hybrid DFT (HSE06) predicts that a (110) thin film of intermetallic Pd5Sn (t_film ≈ 9 Å, surface ∥ parent {111}_cubic, outermost Pd → Ni) has a calculated energy gap of 0.0 eV. hybrid DFT (HSE06) gives a (110) slab of intermetallic La4CuZn [P4/mmm, No. 123] (7.9 Å thick) a calculated energy gap of 0.0 eV. DFT-LDA predicts that a (010) slab of yttrium molybdenum nitride (YMoN3) [P21/m, No. 11] (7.3 Å thick) has a calculated energy gap of 1.2 eV. hybrid DFT (HSE06) gives the (101) surface of Hf4CuGa [P4/mcc] (4.0 Å film) a calculated energy gap of 0.0 eV. HSEsol predicts that intermetallic ScPtIn2 [Cmcm, No. 63] has a calculated energy gap of 0.0 eV. hybrid DFT (HSE06) predicts that a (11-20) thin film of lanthanum zinc nitride (La3ZnN) (thickness: approx. 11 Å, indexing: ordered cell) has a calculated energy gap of 0.0 eV. DFT (PBEsol) predicts that Ag4Co3IrTe8 [R-3m] has a calculated energy gap of 0.0 eV. HSEsol gives the (110) surface of Ti3Cu2 [I4/mmm] (8.7 Å film) a calculated energy gap of 0.0 eV. HISS gives intermetallic Pd8CdAu7Bi2 [Cm, No. 8] a calculated energy gap of 0.0 eV. DFT (PBEsol) gives Gd3Ni3Al2Ga [Amm2] a calculated energy gap of 0.0 eV. hybrid DFT (HSE06) gives a (100) slab of intermetallic RuZn3 [I4/mmm, No. 139] (9.3 Å thick) a calculated energy gap of 0.0 eV. r2SCAN+D3(BJ) predicts that a (10-11) slab of 4H-silver [P63/mmc, No. 194] (6.6 Å thick) has a calculated energy gap of 0.0 eV. In experiments on bulk Ag (Fm-3m), the band gap is 0 eV (a metal, no gap). HSE06+D3(BJ) predicts that Ga2AlInTeSeS2 [Cm, No. 8] has a calculated energy gap of 1.6 eV. rev-vdW-DF2 gives a nanosheet of 1T-platinum diselenide (4-layer stack) a calculated energy gap of 0.0 eV. In the lab, PtSe2 (1T monolayer, P-3m1) shows a band gap of 1.79 eV (monolayer, film, scanning tunneling spectroscopy). BLYP+D3 gives Li2ZnGeS4 [Fmm2, No. 42] a calculated energy gap of 2.2 eV. In experiments on Li2ZnGeS4 (β, monoclinic, Pc), the band gap is 3.49 eV. hybrid DFT (HSE06) predicts that intermetallic SrIr2In2 [P4/nmm, No. 129] has a calculated energy gap of 0.0 eV.